Simulation summary

crystal & space group & method & calculated bandgap energy [eV] & expt. \\
\hline
Ca₂PbO₄ & Pbam & LDA (VWN) & 1.38 & band gap 2.94 eV (orthorhombic, powder) \\